compound & space group & system & measured & functional & remark & result \\
\hline
In$_{3}$GaN$_{4}$ & #6 & - & - & DFT-r2SCAN & without LO-TO splitting & highest optical phonon frequency at Γ 624 cm-1 \\
BiSbNb$_{2}$Cl$_{16}$ & #5 & - & - & PBE+D3(BJ) & - & theoretical VBM–CBM gap 1.56 eV \\
Pd$_{2}$Ge & #194 & at 7.5 GPa & - & DFT-PBEsol & - & cell volume per atom 14.1 Å^3/atom \\
Ge$_{4}$TeSe$_{3}$ & #160 & uniaxial strain ε = +2.4% along [0001] & - & DFT-PBEsol & - & σ$_{uniaxial}$ (tensile > 0) 0.988 GPa \\
MgZnCl$_{4}$ & #12 & +2.4% equibiaxial strain in (100) & - & PBE+D3(BJ) & doubtful & orientationally averaged effective hole mass (harmonic average) 1.201 m_e \\
VMo$_{4}$Si$_{10}$ & #139 & at 5 GPa & - & DFT-PBEsol & - & cell parameter a 3.147 Å; cell length c 38.81 Å; mass density 6.182 g cm⁻³; ⟨d$_{NN}$⟩ 2.547 Å; distance from vanadium to the closest atom in its first coordination shell 2.531 Å; maximum first-shell bond length around vanadium 2.543 Å \\
Ge$_{2}$Au$_{2}$Te$_{5}$ & #164 & - & - & r2SCAN+rVV10 & doubtful & electronic density of states near the Fermi level (within about 0.2 eV) 0.406 states/eV per atom \\
MgCdCu$_{2}$O$_{4}$ & #6 & 62% unlike-species pairs, Pm ordering & - & DFT-r2SCAN & - & largest on-site spin moment 0.676 μB \\
AgNbO3 & Pm-3m & - & AgNbO3 (Pbcm): volume 12.15 Å³/atom (292 K, diffraction) & DFT-PBE & - & cell volume per atom 12.7 Å^3/atom \\
cubic ZrN & - & +1% equibiaxial strain in (001) & - & DFT-r2SCAN & - & electronic density of states near the Fermi level (within about 0.2 eV) 0.332 states/eV per atom; Fermi velocity averaged over the Fermi surface 10.19 10⁵ m/s; ΔE vs. the undeformed cell 4.460 meV/atom; mean biaxial stress (tension positive) 5.873 GPa \\
In$_{2}$PAs & #156 & (0001) plane strained biaxially by +3%, remaining dimensions unchanged & - & DFT-PBEsol & - & wavenumber of the lowest-lying optical phonon at the Brillouin zone centre (negative if imaginary) 29.87 cm-1 \\
C & - & sheet & - & DFT-PBE & without LO-TO splitting & highest optical phonon frequency at Γ 1563 cm-1 \\
FeNi & #166 & - & Fe0.5Ni0.5 (alloy, Fm-3m): saturation moment per atom 1.65 μB (magnetisation) & DFT (LDA) & - & magnetic moment per atom 1.46 μB per atom \\
SrLuGaO4 & I4mm & - & - & DFT-PBE & - & theoretical VBM–CBM gap 3.49 eV \\
HgSO4 & Pmn21 & on the lattice of CdSO4 & - & DFT-PBEsol & - & Hill-averaged shear modulus G$_{H}$ 22.23 GPa; Young's modulus (Voigt–Reuss–Hill average) 61.31 GPa \\
Pb$_{2}$FeTaO$_{6}$ & #225 & at 4 GPa & Pb2FeTaO6 (alloy, R3m) at ambient pressure: ordered moment 3.08 μB (for Fe, 10 K, neutron powder diffraction) & DFT-PBE & - & largest on-site spin moment 3.983 μB \\